When tetragonal AgReO4 (space group No. 82) is calculated with mBEEF, the volume is 30.4 Å³ per atom. As measured, AgReO4 (I41/a) has a volume of 14.18 Å³/atom (297 K, diffraction).
We ran MS2 on cubic LiScCuAl (space group No. 216) and found that its formation energy is -0.36 eV per atom.